First-principles data

LDA predicts that a (001) slab of tetragonal Ni8Al in I4/mmm (3.5 Å thick layer) has a theoretical bandgap of 0.0 eV.

HSE12s gives a substitutional Zn impurity at the Ga site in tetragonal Ca5InGa2 in I4/mcm (doped with 12.5% zinc) an electronic DOS in a window of about ±0.4 eV centered on the Fermi energy of 0.612 states/eV per atom.

HSE06+D3 predicts that triclinic NbSe2Cl2 in P-1 has a cell length a of 6.326 Å, a b of 6.503 Å, a lattice parameter c of 7.404 Å, a ρ_calc of 4.465 g/cm^3, a mean NN distance of 2.457 Å and a mean interlayer distance of 6.658 Å. Experimentally, it has a = 6.35, b = 6.538, c = 7.261 Å (diffraction structure determination, on the paper's own axes).

vdW-DF2 predicts that a 2D slab of monoclinic MoReS3Te in Pm (number of layers: 2) (remark: doubtful: the cells may differ in a second way, such as a distortion that only some of them made, so their differences needn't come from the stated change) has an electronic DOS in a window of about ±0.2 eV centered on the Fermi energy of 0.618 states/eV per atom.

PBEsol predicts that Zn2OS in I-42d (remark: without LO-TO splitting) has an ω_max(Γ) of 466 cm^-1.

PBEsol+DMFT predicts that a (010) slab of monoclinic Sc2MnNiO6 in P2_1/c (8.0 Å thick layer) (remark: not the ground state) has a maximum long-time d-shell magnetic moment in the paramagnetic phase of 2.924 μ_B and a largest unscreened (instantaneous) d-shell local moment of 3.120 μ_B.

r2SCAN+SOC gives a substitutional Zr impurity at the La site in tetragonal LaTiPO in P4/nmm (on 1 of 8 sublattice sites) an electronic DOS in a window of about ±0.4 eV centered on the Fermi energy of 0.476 states/eV per atom.

DD-PBE0 predicts that a substitutional Ge impurity at the Sb site in orthorhombic K2Li4AsSb in Pmm2 (on 1 of 4 sublattice sites) (remark: doubtful) has a theoretical largest gap near EF of 0.819 eV.

HSE06 predicts that the (100) surface of Na4LiI5 in Immm (8.9 Å film) has a surface energy γ of 0.2 J/m².

optPBE-vdW predicts that a neutral Fe vacancy (site 2 of 4) in Fe7Ni in R-3m (32-atom cell, Fe-rich) (remark: doubtful: it includes the strain energy of another functional's geometry) has a defect formation energy of 1.5 eV.

PBEsol gives rhombohedral Pd5Sn in R32 an elastic constant C33 of 291.8 GPa, an elastic constant C44 of 40.52 GPa, a Hill-averaged Poisson ratio of 0.374, a longitudinal wave velocity of the polycrystalline aggregate of 4.673 km/s, a transverse elastic wave velocity in the polycrystal of 2.098 km/s and a ΘD (elastic) of 283.8 K.

r²SCAN gives a substitutional In impurity at the Mg site (4-fold site) in β′-Mg9Si5 (on 1 of 18 sublattice sites) an electronic DOS in a window of about ±0.4 eV centered on the Fermi energy of 0.208 states/eV per atom.